According to DFT (r2SCAN), erbium phosphide (ErP) (space group Fm-3m) has a ħΩ_p of 2.0 eV, a square root of the mean-square Fermi velocity of 0.66 ×10⁶ m/s, a Fermi-level density of states g(EF) summed over spin of 0.08 per eV per atom, an electron-phonon interaction constant λel-ph of 0.10, a λtr of 0.11 and a median phonon energy weighted by α_tr²F(ω)/ω of 31 meV.
According to DFT (r2SCAN), lithium scandium pyrophosphate (LiScP2O7) (space group P21) (at 600 K) has a lattice heat conductivity of 1.9 W/m·K, a phonon thermal conductivity of the isotopically pure crystal of 1.9 W/m·K, a lattice thermal conductivity κL for 100 nm grains of 1.7 W/m·K, a lattice thermal diffusivity αL of 0.67 mm²/s, a volumetric specific heat at constant volume of 2.83 MJ/(m³ K) and an anharmonic linewidth/frequency (heat-capacity-weighted, %) of 5.4.
According to r2SCAN+rVV10, antimony selenide (Sb2Se3) (space group P21/c) (at 300 K) has a cubic anharmonicity of the forces at classical thermal amplitudes as a percentage of the harmonic term of 19, a percentage of the inverse lifetime of heat-carrying phonons due to four-phonon collisions of 9 and a percentage contribution of tunneling to thermal conductivity of 8.
At the DFT (r2SCAN) level, Rb4MgF6 (space group R-3c) (at 300 K) shows a 50% thermal conductivity accumulation frequency at 100 nm grain size of 45 cm^-1 and a 90% thermal conductivity accumulation frequency at 100 nm grain size of 177 cm^-1.
According to r2SCAN+rVV10 and r2SCAN, GaAlTe2 (space group P-6m2) has an average ħω_LO of 29 meV.
At the HSE06 + SOC level, holes in NaBaScSi2O7 (space group P21/m) shows a Seebeck coefficient S at T = 300 K and doping concentration 1e+18 cm⁻³ of 683 μV/K, a Seebeck coefficient S at T = 300 K and doping concentration 1e+19 cm⁻³ of 485 μV/K, a Seebeck coefficient S at T = 300 K and doping concentration 1e+20 cm⁻³ of 290 μV/K and a Seebeck coefficient S at T = 300 K and doping concentration 1e+21 cm⁻³ of 110 μV/K.
According to DFT (r2SCAN), Be2Ge2As3P (space group C2) (remark: signs depend on the cell's orientation) has an electronic term of the EO tensor element r61 of 1.37 pm/V, an electronic term of the EO tensor element r12 of 1.34 pm/V, an electronic term of the EO tensor element r41 of -1.05 pm/V, an electronic term of the EO tensor element r63 of -1.06 pm/V, an electronic term of the EO tensor element r43 of -1.00 pm/V and an electronic term of the EO tensor element r52 of -1.05 pm/V.
At the DFT (r2SCAN) level, AgPS2 (space group R-3) shows a specific heat at constant volume at 298 K of 0.440 kJ/(kg K).
According to HSE06 + SOC, conduction-band electrons in α-boron suboxide has a Seebeck coefficient S at T = 900 K and doping concentration 1e+18 cm⁻³ of -493 μV/K, a Seebeck coefficient S at T = 900 K and doping concentration 1e+19 cm⁻³ of -298 μV/K and a Seebeck coefficient S at T = 900 K and doping concentration 1e+20 cm⁻³ of -124 μV/K.
At the r2SCAN + SOC level, conduction-band electrons in potassium hexafluoropalladate(IV) (K2PdF6) (space group P-3m1) shows a Seebeck coefficient S at T = 900 K and doping concentration 1e+18 cm⁻³ of -849 μV/K, a Seebeck coefficient S at T = 900 K and doping concentration 1e+19 cm⁻³ of -650 μV/K, a Seebeck coefficient S at T = 900 K and doping concentration 1e+20 cm⁻³ of -452 μV/K and a Seebeck coefficient S at T = 900 K and doping concentration 1e+21 cm⁻³ of -251 μV/K.
According to DFT (r2SCAN), ZnScAlO4 (space group Imma) (at 300 K) has a lattice thermal conductivity along the a axis of 15 W/m·K, a b-direction phonon thermal conductivity kph of 15 W/m·K and a c-axis lattice thermal conductivity of 15 W/m·K.
At the r2SCAN + SOC level, conduction-band electrons in calcium pyroborate (Ca2B2O5) (space group P21/c) shows a maximum S²σ/τ at 300 K of 3.0 ×10¹⁰ W/(m K² s), a maximum S²σ/τ at 600 K of 8.5 ×10¹⁰ W/(m K² s) and a maximum S²σ/τ at 900 K of 15 ×10¹⁰ W/(m K² s).
At the r2SCAN+U level, ZnCoSi2O6 (space group C2/c) shows a centroid of the Zn-projected phonon DOS of 189 cm^-1, a centroid of the Co-projected phonon DOS of 202 cm^-1, a centroid of the Si-projected phonon DOS of 589 cm^-1 and a centroid of the O-projected phonon DOS of 513 cm^-1.
At the hybrid DFT (HSE06) level, the Cu 2p3/2 XPS peak of güggenite (Cu2MgO3) shows an EB measured from E_VBM of 929.19 eV.
According to DFT (r2SCAN), CaGeF (space group R-3m) (at 300 K) has a median heat-carrier MFP of 20 nm, a median group speed of heat-conducting phonon modes of 2.8 km s⁻¹ and a median lifetime of heat-carrying phonons of 6.3 ps.
According to r2SCAN+U, FeRuO4 (space group I41md) has a phonon free energy Fph(50 K) of 71 meV per atom, a phonon free energy Fph(100 K) of 70 meV per atom, a phonon free energy Fph(200 K) of 63 meV per atom, a phonon free energy Fph(298 K) of 49 meV per atom, a phonon free energy Fph(600 K) of -28 meV per atom and a phonon free energy Fph(1000 K) of -186 meV per atom.
According to DFT (r2SCAN), AuInS2 (space group R-3m) (at 600 K) has a κL along a in a single 100 nm grain of 2.1 W/m·K, an intragranular κ_lat along the b axis (grain size 100 nm) of 2.1 W/m·K and an intragrain lattice thermal conductivity along c for a grain size of 100 nm of 4.9 W/m·K.
According to DFT (r2SCAN), LaAuO3 (space group Pbcm) (at 300 K) has a phonon frequency at which cumulative κ_lat reaches 50% of the total of 46 cm^-1 and a phonon frequency at which cumulative κ_lat reaches 90% of the total of 119 cm^-1.
At the r2SCAN+rVV10 level, PbSb2Te4 (space group R-3m) (remark: without LO-TO splitting) shows a highest phonon wavenumber at q = 0 (without LO–TO splitting) of 166 cm^-1.
According to HSE06 + SOC, cubic magnesium germanide has an intrinsic Seebeck coefficient at 300 K of -192 μV/K, an intrinsic Seebeck coefficient at 600 K of -79 μV/K and an intrinsic Seebeck coefficient at 900 K of -46 μV/K.
At the DFT (r2SCAN) level, bismuth sulfate (Bi2(SO4)3) (space group C2/c) shows a wavenumber ν̃ of the most intense IR line of 1002 cm^-1, an IIR of the strongest band of 2781 km/mol, an IR intensity summed over all modes of 15842 km/mol and a wavenumber of the highest-lying longitudinal polar phonon of 1255 cm^-1.
According to r2SCAN+U, MnGa2TeO8 (space group Cmmm) (at 600 K) has a lattice heat conductivity of 10 W/m·K, a phonon thermal conductivity of the isotopically pure crystal of 10 W/m·K, a lattice thermal conductivity κL for 100 nm grains of 7.2 W/m·K, a lattice thermal diffusivity αL of 2.8 mm²/s, a volumetric specific heat at constant volume of 3.68 MJ/(m³ K) and an anharmonic linewidth/frequency (heat-capacity-weighted, %) of 2.1.
According to r2SCAN+rVV10, diindium pentatelluride (In2Te5) (space group I4/m) has an In c-axis RMS displacement at 298 K of 0.103 Å, an rms vibrational amplitude of indium in a direction perpendicular to c at 298 K of 0.145 Å, a Te c-axis RMS displacement at 298 K of 0.126 Å and an rms vibrational amplitude of tellurium in a direction perpendicular to c at 298 K of 0.127 Å.
At the DFT (r2SCAN) level, PON (space group I212121) (remark: signs depend on the cell's orientation) shows an electronic term of the EO tensor element r52 of 1.16 pm/V, an electronic term of the EO tensor element r63 of 1.05 pm/V and an electronic term of the EO tensor element r41 of 0.99 pm/V.
At the r2SCAN+U and HSE06 level, Mg2V3O8 (space group C2/m) shows an εs of 23.6.
At the DFT (r2SCAN) level, magnesium hexafluorogermanate (MgGeF6) (space group R-3) (at 600 K) shows a median heat-carrier MFP of 11 nm, a median group speed of heat-conducting phonon modes of 3.0 km s⁻¹ and a median lifetime of heat-carrying phonons of 3.2 ps.
At the DFT (r2SCAN) level, La4Cu4O4Se3S (space group P4mm) shows a high-frequency dielectric constant ε∞ of 7.01, an ionic dielectric constant ε_ion of 13.1, a refractive index of 2.65, an optical anisotropy Δn of 0.207, a below-gap reflectance of 0.204 and a clamped-ion polarisability of 45.5 Å³ per formula unit.
According to r2SCAN+U, Sr10FeRu4O20 (space group I4/m) (at 300 K) has a lattice heat conductivity of 3.3 W/m·K, a phonon thermal conductivity of the isotopically pure crystal of 3.3 W/m·K, a lattice thermal conductivity κL for 100 nm grains of 2.6 W/m·K, a lattice thermal diffusivity αL of 1.3 mm²/s, a volumetric specific heat at constant volume of 2.52 MJ/(m³ K) and an anharmonic linewidth/frequency (heat-capacity-weighted, %) of 3.7.
According to DFT (r2SCAN), BiSc3S6 (space group P21/m) (at 300 K) has a v_median of heat carriers along the axis of largest κ of 1.6 km s⁻¹ and a median τ of heat-carrying phonons along the κ_max direction of 2.4 ps.
According to r2SCAN+rVV10, tantalum disulfide (TaS2) (space group R-3m) has a V/N of 19.9 Å³/atom. Experiment gives TaS2 (Fmm2) a volume of 35.06 Å³/atom (diffraction).
At the r2SCAN+U level, La2ZnMnO6 (space group C2/m) shows an E_above_hull of 0.0 meV per atom and a D_calc of 6.94 g/cm3.
At the DFT (r2SCAN) level, YAuSnS3 (space group Pnma) (at 300 K) shows a lattice heat conductivity of 1.2 W/m·K, a phonon thermal conductivity of the isotopically pure crystal of 1.2 W/m·K, a lattice thermal conductivity κL for 100 nm grains of 0.93 W/m·K, a lattice thermal diffusivity αL of 0.77 mm²/s, a volumetric specific heat at constant volume of 1.60 MJ/(m³ K) and an anharmonic linewidth/frequency (heat-capacity-weighted, %) of 2.6.